At the PBEsol level, Ta₃TiC₄ (tantalum titanium carbide) (space group P4/mmm, no. 123) shows a resistivity at 300 K of 16 μΩ cm. As measured, HfN (Fm-3m) at ambient pressure has a resistivity of 33 μΩ cm (295 K, handbook value). According to r²SCAN, rock-salt HfN (space group Fm-3m) (at 1.5 GPa) has a resistivity at 300 K of 15 μΩ cm. At the r²SCAN level, ε-HfH₂ (+1.6% biaxial strain parallel to (001), zero out-of-plane strain) shows a resistivity at 300 K of 13 μΩ cm. As measured, NbN (phase not stated) has a resistivity of 60 μΩ cm (293 K). According to PBEsol, NbN (niobium nitride) (space group P6̄2m, no. 189) has a resistivity at 300 K of 16 μΩ cm. Experimentally, AlTi2C (P63/mmc) has a resistivity of 22.6 μΩ cm (298 K, electrical conductivity). According to PBEsol, AlTi₂C MAX phase (space group P6₃/mmc, no. 194) has a resistivity at 300 K of 11 μΩ cm. As measured, unstrained Li (Im-3m) has a resistivity of 9.35 μΩ cm (298 K). At the PBEsol level, Li (space group Fm-3m) (+3.6% biaxial strain in the (110) plane) shows a resistivity at 300 K of 9 μΩ cm. At the PBEsol level, CsCl-type GaNi shows a resistivity at 300 K of 11 μΩ cm. Measurements on unstrained W (bcc, Im-3m) find a resistivity of 5.6 μΩ cm. At the r²SCAN level, W ((111) plane strained biaxially by -2%) shows a resistivity at 300 K of 5 μΩ cm.